Computed values

Task: estimate the r²SCAN+rVV10 result for LiMgTeBr in Pca2₁.
Answer: crystallographic density D_x 3.40 g/cm^3, energy relative to competing phases 54 meV atom⁻¹ and E_coh 3.18 eV/atom

Q: What does r²SCAN+U give for Cr₂Ti₂O₇ in P2₁/c?
A: The calculated E_gap is 1.44 eV.

Q: What does the study of doping limits (r²SCAN, against HSE06's band edges) give for TeO₃ (tellurium(VI) oxide) in P4₂/nmc?
A: The Fermi-level limit for hole doping, measured upward from the top of the valence band is 1.26 eV.

Q: What does r2SCAN give for the hydrogen interstitial in rock-salt calcium monosulfide in Fm3̄m?
A: The binding energy E_b of one inserted H atom is -2.14 eV, the partial atomic volume of a single added H atom is 2.2 Å^3 and the change in total cell magnetisation on addition of one hydrogen atom is 1 μB.

Task: estimate the r2SCAN result for a (210)-oriented surface of BaPtSi in P2₁3.
Answer: surface energy per unit area 0.98 J m⁻²

Task: estimate the r2SCAN result for the (114) surface of FePd7 in I4/mmm.
Answer: adsorption energy E_ads of H at the r2SCAN level -0.62 eV, adsorption energy E_ads of O at the r2SCAN level 0.63 eV and r²SCAN adsorption energy difference ΔE_H* − ΔE_O* -1.25 eV

Task: estimate the r2SCAN result for CoSn-type PtTl.
Answer: modulus of rigidity 39 GPa and elastic modulus (E) 105 GPa

Q: What does PBEsol give for a (0001)-oriented surface of Zr₃Pd₂N₂ in R3̄m?
A: The surface energy per unit area is 1.03 J m⁻².

Q: What does r2SCAN give for a (103)-oriented surface of Na₃Sr₂TaO₆ in Fddd?
A: The surface energy per unit area is 0.64 J m⁻².

Q: What does the study of a defect in HSE06 (with r²SCAN+rVV10's lattice and size correction) give for Se vacancy in Cu2MgSiSe4 in Pmn21?
A: The HSE06 defect acceptor level above the VBM is 1.72 eV and the HSE06 energy separation between the deepest anion vacancy level and the nearer band edge is 0.50 eV.

Q: What does r2SCAN give for Ti₃ZnC₂O₂ in P3̄m1?
A: The magnetic moment is 0.00 Bohr magnetons per atom.

Task: estimate the HSE06+D3 result for MgSnSb₂ in I4̄2d.
Answer: calculated E_gap 1.25 eV

Task: estimate the r²SCAN+rVV10 result for ordered Hg₀.₇₅Zn₀.₂₅F in P2₁/c.
Answer: ΔE_f -1.65 eV/atom

Task: estimate the r²SCANh result for Pb7PtTi16O40 in Amm2.
Answer: average volume per atom 13.9 Å^3/atom

Q: What does r2SCAN give for a (111)-oriented surface of ScSb₅O₁₄ in P1̄ (on: cation) (remark: with the NH3 split)?
A: The E_ad of NH₃ on a metal(loid) cation is -2.82 eV.

Q: What does r²SCAN+U+rVV10 give for NiV₂O₆ (nickel(II) metavanadate) in C2/c?
A: The crystallographic density D_x is 4.02 g/cm^3 and the energy relative to competing phases is 117 meV atom⁻¹.

Task: estimate the HSE06 result for CdSb₂O₆ in P321.
Answer: calculated E_g (direct) 3.01 eV and calculated band gap including spin-orbit coupling 2.93 eV
Experiment gives CdSb2O6 (P-31m) a band gap of 3.48 eV (powder, diffuse reflectance).

Q: What does r2SCAN give for Cu₃Ga₅As₂S₆ in I4̄3m (no spin)?
A: The ΔE_f is -0.64 eV/atom.

Task: estimate the r²SCAN+rVV10 result for LiCdAlF₆ in P6̄c2.
Answer: crystallographic density D_x 4.30 g/cm^3, energy relative to competing phases 13 meV atom⁻¹ and E_coh 4.63 eV/atom

Q: What does r²SCAN+rVV10 give for a (0001)-oriented surface of RbPtGa₂ in R3̄m?
A: The surface energy per unit area is 0.17 J m⁻².

Q: What does HSE06 give for NaGa₂HfSiN₅ in Pm?
A: The calculated E_gap is 2.04 eV.

Q: What does r²SCAN+rVV10 give for Nb₅Se₈ in P6₃/mmc?
A: The highest magnetic moment on any atom is 1.05 μB, the volume magnetization μ_0M is 0.06 T, the absolute value of the spin polarization at E_F is 26 % and the FM stabilisation energy against the most favourable competing order is 5 meV per magnetic atom.

Q: What does HSE06 give for Mg2Si5N8 in Cc?
A: The average volume per atom is 11.2 Å^3/atom.

Task: estimate the HSE06+D3 result for AgHg₂GaTe₄ in I4̄2m.
Answer: ΔE_f -0.25 eV/atom